Computed values

We ran SevenNet-l3i5 (machine-learned potential) on orthorhombic Mg2AgF5 (space group #63) (+2% biaxial strain in the (001) plane) and found that its mean atomic volume is 13.4 Å³/atom.

When C3H3N7O3 (space group P-1) (-1.6% biaxial strain in the (100) plane) is calculated with HSE06+D3, the mean atomic volume is 10.7 Å³/atom. In experiments on unstrained C3H3N7O3 (P-1), the volume is 10.86 Å³/atom (150 K, diffraction).

When cubic NiSeTe (space group #198) (at 2.5 GPa) is calculated with LDA+U, the mean atomic volume is 17.2 Å³/atom.

We ran DFT-r2SCAN on YRu2GeSi (space group I4mm) and found that its mean atomic volume is 17.1 Å³/atom.

We ran DFT-PBEsol on orthorhombic CrAu5 (space group #65) (-2.4% uniaxial strain along [010]) and found that its mean atomic volume is 16.8 Å³/atom.

When In3GaAs2Sb2 (space group Fmm2) (+1.5% biaxial strain in the (001) plane) is calculated with PET-MAD-S 1.6 (machine-learned potential), the mean atomic volume is 30.4 Å³/atom.

When tetragonal HfPtO4 (space group #109) is calculated with HSE06+D3, the mean atomic volume is 11.6 Å³/atom.

When tetragonal Hg2GeTe4 (space group #82) (-3% biaxial strain in the (100) plane) is calculated with DFT-PBEsol, the mean atomic volume is 31.0 Å³/atom.

When PbZnSe2 (space group I-42d) is calculated with PET-OMAD-S (machine-learned potential), the mean atomic volume is 26.5 Å³/atom.

When NbSbO5 (space group P4/nmm) is calculated with PET-MAD-S 1.6 (machine-learned potential), the mean atomic volume is 14.1 Å³/atom.

We ran DFT-PBEsol on tetragonal Rb2LiAuH6 (space group #139) (+1% uniaxial strain along [100]) and found that its mean atomic volume is 15.4 Å³/atom.

When trigonal PtCoCu2Al6 (space group #156) is calculated with DFT-r2SCAN, the mean atomic volume is 14.6 Å³/atom.

When orthorhombic RhAgCu2 (space group #25) is calculated with PET-OMAD-S (machine-learned potential), the mean atomic volume is 13.3 Å³/atom.

When orthorhombic AgAuAl (space group #65) is calculated with DFT-PBEsol, the mean atomic volume is 16.0 Å³/atom.

When HfS2 (space group Pca21) is calculated with DFT-r2SCAN, the mean atomic volume is 19.6 Å³/atom.

When cubic PuTl3 (space group #221) (+3% biaxial strain in the (111) plane) is calculated with DFT-PBEsol, the mean atomic volume is 26.8 Å³/atom.

We ran rVV10 on triclinic CH3F2NOS (space group #2) (at 0.5 GPa) and found that its mean atomic volume is 10.7 Å³/atom.

When orthorhombic LaIrPd (space group #74) (+1.5% biaxial strain in the (001) plane) is calculated with DFT-r2SCAN, the mean atomic volume is 19.5 Å³/atom.

We ran DFT-PBEsol on Bi2CN2O2 (space group P-3m1) and found that its mean atomic volume is 15.5 Å³/atom.

When RuCo2NiAl2 (space group P3m1) (at 5 GPa) is calculated with DFT (LDA) (remark: doubtful), the mean atomic volume is 11.1 Å³/atom.

When orthorhombic HgSiSbAs (space group #24) is calculated with DFT-PBEsol, the mean atomic volume is 26.8 Å³/atom.

We ran DFT-r2SCAN on Cs2UO2Cl4 (space group C2/m) (+1.5% biaxial strain in the (010) plane) and found that its mean atomic volume is 30.2 Å³/atom. As measured, unstrained Cs2UO2Cl4 (C2/m) has a volume of 29.24 Å³/atom (diffraction).

We ran PET-MAD-S 1.6 (machine-learned potential) on trigonal In3AlGa2P3Sb3 (space group #157) (P31m order with 33% unlike pairs) and found that its mean atomic volume is 27.3 Å³/atom.

When rhombohedral ordered In0.5Ga2.5BP4 (space group #160) (+0.8% uniaxial strain along [0001]) is calculated with DFT-r2SCAN, the mean atomic volume is 18.8 Å³/atom.

We ran PET-OMat-S (machine-learned potential) on PtSn4 (space group P3121) and found that its mean atomic volume is 25.2 Å³/atom. In the lab, PtSn4 (Ccce) shows a volume of 23.39 Å³/atom (diffraction).

We ran DFT-r2SCAN on Sc5HfN6 (space group C2/m) (-0.5% uniaxial strain along [100]) and found that its mean atomic volume is 11.4 Å³/atom.

When monoclinic ordered In0.4Ga0.6P0.8As0.2 (space group #8) (-1% uniaxial strain along [100]) is calculated with MACE-MPA-0 (machine-learned potential), the mean atomic volume is 23.5 Å³/atom.

When monoclinic PdPt2Ni8 (space group #12) is calculated with DFT-r2SCAN, the mean atomic volume is 12.0 Å³/atom.

When Li2CdGeS3Te (space group Cm) is calculated with DFT-r2SCAN, the mean atomic volume is 23.3 Å³/atom.

When tetragonal ordered Si0.5Ge0.5O2 (space group #82) is calculated with DFT-HSE06, the mean atomic volume is 15.8 Å³/atom.

We ran rVV10 on cubic SiH4 (silane) (space group #217) (remark: doubtful: two programs disagree under rVV10) and found that its mean atomic volume is 12.3 Å³/atom.

When hexagonal CrCo7 (space group #187) is calculated with DFT-PBEsol (remark: doubtful), the mean atomic volume is 10.3 Å³/atom.